LiV<sub>2</sub>OF<sub>7</sub> (C2/m, monoclinic) was studied in r2SCAN+U+rVV10, where its mean atomic volume equals 11 Å3/atom. Within DFT (r2SCAN), Be<sub>2</sub>AlPN<sub>4</sub> (Pmn2<sub>1</sub>, orthorhombic) is found to have a mean atomic volume of 8 Å3/atom. lanthanum gallium telluride (LaGaTe<sub>3</sub>) (P-1, triclinic) was studied in r2SCAN+rVV10, where its mean atomic volume equals 35 Å3/atom. Within DFT (r2SCAN), strontium nickel gallium silicide (Sr<sub>2</sub>NiGa<sub>5</sub>Si) (Pmma, orthorhombic) is found to have a mean atomic volume of 21 Å3/atom. Fe2Ir4ZnAl (P4/mmm) was studied in DFT (r2SCAN), where its mean atomic volume equals 14 Å3/atom. indium niobium oxide (In<sub>2</sub>NbO<sub>5</sub>) (Pc, monoclinic) was studied in DFT (r2SCAN), where its mean atomic volume equals 14 Å3/atom. calcium yttrium copper oxide (CaYCuO<sub>3</sub>) (P2<sub>1</sub>/c, monoclinic) was studied in DFT (r2SCAN), where its mean atomic volume equals 15 Å3/atom. silver indium sulfide (AgInS<sub>2</sub>) (R-3m, rhombohedral) was studied in DFT (r2SCAN), where its mean atomic volume equals 20 Å3/atom. Experimentally, AgInS2 (R-3m) has a volume of 19.76 Å³/atom (diffraction). Within DFT (r2SCAN), PdGa2O5 (Pnnm) is found to have a mean atomic volume of 13 Å3/atom. Al<sub>6</sub>ON<sub>3</sub> (P3m1, trigonal) was studied in DFT (r2SCAN), where its mean atomic volume equals 12 Å3/atom. Within r2SCAN+rVV10, SnOS (Pca2<sub>1</sub>, orthorhombic) is found to have a mean atomic volume of 19 Å3/atom. Within DFT (r2SCAN), Sr<sub>5</sub>P<sub>2</sub>O<sub>2</sub> (Pbam, orthorhombic) is found to have a mean atomic volume of 25 Å3/atom. Within DFT (r2SCAN), AuYF₆ (P4/mnc, no. 128) is found to have a mean atomic volume of 15 Å3/atom. GeTaO<sub>4</sub> (P2<sub>1</sub>/m, monoclinic) was studied in DFT (r2SCAN), where its mean atomic volume equals 12 Å3/atom. copper palladium telluride (CuPdTe<sub>3</sub>) (P-3m1, trigonal) was studied in r2SCAN+rVV10, where its mean atomic volume equals 24 Å3/atom. V12Cu12Si11 (C2/c) (no spin) was studied in DFT (r2SCAN), where its mean atomic volume equals 12 Å3/atom. Within DFT (r2SCAN), FeB<sub>4</sub>N<sub>4</sub> (R-3m, rhombohedral) is found to have a mean atomic volume of 7 Å3/atom. lead iron oxide (PbFe<sub>4</sub>O<sub>7</sub>) (P2<sub>1</sub>/m, monoclinic) was studied in hybrid DFT (HSE06), where its mean atomic volume equals 13 Å3/atom. MoB2O6 (Pmn21) was studied in DFT (r2SCAN), where its mean atomic volume equals 12 Å3/atom. Within r2SCAN+rVV10, CoGeS4 (P1) is found to have a mean atomic volume of 19 Å3/atom. Within r2SCAN+rVV10, Sr<sub>3</sub>(AsO<sub>4</sub>)<sub>2</sub> (R-3m, rhombohedral) is found to have a mean atomic volume of 14 Å3/atom. Within r2SCAN+rVV10, NiBSb<sub>2</sub> (Cmmm, orthorhombic) is found to have a mean atomic volume of 18 Å3/atom. cobalt palladium zinc sulfide (CoPd<sub>5</sub>ZnS<sub>2</sub>) (I-4m2, tetragonal) was studied in DFT (r2SCAN), where its mean atomic volume equals 15 Å3/atom. Na<sub>4</sub>SrLa<sub>3</sub>Ta<sub>2</sub>V<sub>6</sub>O<sub>24</sub> (C2, monoclinic) was studied in DFT (r2SCAN), where its mean atomic volume equals 11 Å3/atom. infinite-layer CaCuO<sub>2</sub> was studied in DFT (r2SCAN), where its mean atomic volume equals 12 Å3/atom. Within r2SCAN+rVV10, Fe2CuAuP2 (Cm) is found to have a mean atomic volume of 13 Å3/atom. Within DFT (r2SCAN), ZnBeWMoN<sub>4</sub> (R3m, rhombohedral) is found to have a mean atomic volume of 9 Å3/atom. Within DFT (r2SCAN), silver iridium oxide (Ag<sub>2</sub>Ir<sub>2</sub>O<sub>5</sub>) (C2/m, monoclinic) is found to have a mean atomic volume of 15 Å3/atom. titanium iron antimonide (Ti<sub>10</sub>FeSb<sub>5</sub>) (I422, tetragonal) was studied in DFT (r2SCAN), where its mean atomic volume equals 18 Å3/atom. Within DFT (r2SCAN), nickel boride (NiB<sub>3</sub>) (P-1, triclinic) is found to have a mean atomic volume of 8 Å3/atom. copper manganese tungsten telluride (Cu<sub>2</sub>MnWTe<sub>5</sub>) (C2, monoclinic) was studied in r2SCAN+rVV10, where its mean atomic volume equals 26 Å3/atom. Within r2SCAN+rVV10, BiSb<sub>2</sub>S<sub>5</sub> (C2/m, monoclinic) is found to have a mean atomic volume of 25 Å3/atom.